Simulation summary

crystal, space group, method, remark, result, experimental value
IrGa, P63/mmc, PET-MAD-S 1.6 (machine-learned potential), -, average volume per atom 15.9 Å³ per atom, IrGa (Pm-3m): volume 13.55 Å³/atom (diffraction)
TiMo3Ge8, Pm, GGA-PBEsol, -, formation energy per atom -0.27 eV per atom, -
BaCu2O2, I41/amd, r²SCAN, -, calculated band gap 1.65 eV, -
SrLa3Mg4, I41/amd, vdW-DF-cx, doubtful: it includes the strain energy of another functional's geometry, total energy with respect to the P4/mmm-ordered phase -1.426 meV atom⁻¹, -